First-principles data

compound & symmetry & case & method & remark & result & measured \\
\hline
CdInPSe & R3m, rhombohedral & uniaxial strain ∥ [0001]: -3% & r2SCAN & - & E(ε) − E(0) 6.874 meV atom⁻¹; uniaxial stress (tension positive) -2.582 GPa & - \\
Si$_3$Se$_4$ & C2/m, monoclinic & - & AM05 & - & computed energy band gap 0.00 eV & - \\
LaLuFe2O6 & R32 & - & PET-OMat-S (machine-learned potential) & - & volume per atom 12.0 Å^3/atom & - \\
CeZrPd2Sb2 & C2/m & +3% uniaxial strain along [11-20] & PBEsol & - & distance from palladium to the furthest atom in its first coordination sphere 2.923 Å; average transverse strain -1.013 % & - \\
ordered Mg$_{0.25}$Hg$_{0.5}$Zn$_{0.25}$Te & I$\bar{4}$2m, tetragonal & - & PBEsol & - & direction-averaged hole mass m$_h$ (harmonic mean) 0.089 m0 & - \\
beta-Sn & I4$_1$/amd, tetragonal & uniaxial strain ∥ [100]: +1% & r2SCAN & - & electronic density of states near the Fermi level (within about 0.2 eV) 0.445 states/eV per atom; mean Fermi velocity ⟨v$_F$⟩ 13.20 10⁵ m/s; E(ε) − E(0) 0.428 meV atom⁻¹; uniaxial stress (tension positive) 0.525 GPa & - \\
rock-salt BAs & - & - & MS-PBEl & - & volume per atom 12.1 Å^3/atom & BAs (F-43m): volume 13.63 Å³/atom (diffraction) \\
TaSe$_2$ & R$\bar{3}$m, rhombohedral & +3% isotropic strain within the (0001) plane & HISS & - & computed energy band gap 0.00 eV & unstrained TaSe2 (phase not stated): band gap 0 eV (a metal, no gap) \\
Hf$_2$MnIr & Fm$\bar{3}$m, cubic & - & r2SCAN & - & unit-cell parameter a 6.401 Å; mass density 15.30 g cm⁻³; average distance from each atom to its closest neighbor 2.772 Å & - \\
Mg2CdO3 & P-3m1 & +1.6% biaxial strain in the (10-10) plane, other dimensions held & HSE06 & - & computed energy band gap 3.24 eV & - \\
Mg$_3$Zn$_4$S$_7$ & R3m, rhombohedral & - & HSE06 & - & computed minimum vertical band gap 3.535 eV & - \\
RuZn$_2$Ge & P6$_3$/mmc, hexagonal & - & r2SCAN & - & volume per atom 15.3 Å^3/atom & - \\
ordered Cs$_{0.5}$Rb$_{0.5}$NaTiO$_3$ & Amm2, orthorhombic & - & PBEsol & - & static ε$_r$ 11.2 & - \\
Rb2K2CdBi2 & R-3m & - & PET-OMat-S (machine-learned potential) & - & lowest zone-center optical phonon frequency (negative if imaginary) 21.31 cm⁻¹ & - \\
Li$_3$Sn & Fm$\bar{3}$m, cubic & under an applied pressure of 3 GPa & LDA & - & electronic density of states near the Fermi level (within about 0.2 eV) 0.284 states/eV per atom; mean Fermi velocity ⟨v$_F$⟩ 8.809 10⁵ m/s & - \\
W$_5$Mo$_4$ & I4/mmm, tetragonal & under an applied pressure of 10 GPa & r2SCAN & without LO-TO splitting & top zone-centre optical mode 270 cm⁻¹ & - \\
KI2 & P-1 & - & MS0 & - & computed energy band gap 2.06 eV & - \\
HfZr$_2$Rh$_6$Ga$_3$ & Immm, orthorhombic & - & r2SCAN & - & distance from gallium to the furthest atom in its first coordination sphere 2.986 Å & - \\
Sc$_4$HfNbCo$_6$ & I4/mmm, tetragonal & - & SevenNet-0 (machine-learned potential) & - & volume per atom 15.2 Å^3/atom & - \\
zinc-blende ZnSe & F$\bar{4}$3m, cubic & uniaxial strain ∥ [110]: +2.25%, transverse dimensions constant & r2SCAN & - & lowest zone-center optical phonon frequency (negative if imaginary) 193.4 cm⁻¹; direction-averaged optical dielectric constant 6.443; orientationally averaged refractive index in the long-wavelength limit 2.538 & unstrained ZnSe (F-43m): refractive index 2.66 (at 588 nm); unstrained ZnSe (cubic, F-43m): electronic permittivity 5.9 \\
Nb$_2$O$_5$ & C2/m, monoclinic & uniaxial strain ∥ [100]: -0.8% & PBEsol & - & static ε$_r$ 29.9 & unstrained Nb2O5 (amorphous): static permittivity 40 \\
PbGa$_2$Te$_4$ & Cccm, orthorhombic & - & LDA & - & computed minimum vertical band gap 0.685 eV & - \\
LiYSSe & R3m, rhombohedral & - & r2SCAN & - & enthalpy of formation -2.06 eV per atom & - \\
YAl$_2$CNO & R$\bar{3}$m, rhombohedral & lattice parameters set to ScAl$_2$CNO values & HSE06 & - & computed energy band gap 0.78 eV & - \\